First-principles data

When Be8SnSi8Sb15 (C2) is calculated with HSEsol, the formation energy from the elements is 0.05 eV per atom.
In experiments on Zn2SbN3 (alloy, P63mc), the band gap is 1.55 eV (film, 4.25 K, near-band-edge photoluminescence). We ran HSE06 on wurtzite-derived Zn2SbN3 (Cmc21) and found that its calculated minimum direct band gap is 1.61 eV, its calculated E_gap with SO coupling is 1.61 eV, its density is 6.30 g/cc and its ΔE vs. competing phases is 166 meV/atom.